At the r2SCAN+rVV10 level, B14As3P11 (space group R3m) shows a bulk modulus of 165 GPa.
At the r2SCAN+rVV10 level, GaInSb2 (space group Pna2_1) shows a bulk modulus of 50 GPa.
In the lab, VSi2 (P6422) shows a bulk modulus of 167.2 GPa (single crystal, Hill average of measured single-crystal elastic constants). At the PBEsol level, hexagonal VSi2 shows a bulk modulus of 188 GPa.
At the r2SCAN level, Pb2RhTaO6 (space group Fm-3m) shows a bulk modulus of 193 GPa.